DFT results

indium sesquioxide (Pbcn, no. 60) / SevenNet-0 (machine-learned potential) / average volume per atom 12.9 Å3/atom [experimental value: In2O3 (R-3c): volume 12.61 Å³/atom (diffraction)]